Calculated properties

Rb2TeSe2 in Cmc21 was studied in r²SCAN, where its volume equals 35.9 Å³ per atom.
V12As3P in Fm-3 was studied in SevenNet-0 (machine-learned potential), where its volume equals 13.3 Å³ per atom.
monoclinic Ba2BiSbO6 was studied in r²SCAN, where its volume equals 15.7 Å³ per atom. As measured, it has a volume of 15.54 Å³/atom (diffraction).
Within r²SCAN, Y6AsBi5 in C2/m is found to have a volume of 30.4 Å³ per atom.
the Nb-In compound Nb8In in I4/mmm was studied in r²SCAN, where its volume equals 18.5 Å³ per atom.
Within r²SCAN, the copper cadmium oxide Cu2CdO4 in Fd-3m is found to have a volume of 11.4 Å³ per atom.
Within GGA-PBEsol, NbWCo6 in Pmm2 is found to have a volume of 11.4 Å³ per atom.
As5P in Aem2 was studied in PET-MAD-S 1.6+D3(BJ) (machine-learned potential) (remark: doubtful: it relaxed to a cell whose proportions differ from the given one's by over 8%), where its volume equals 22.9 Å³ per atom.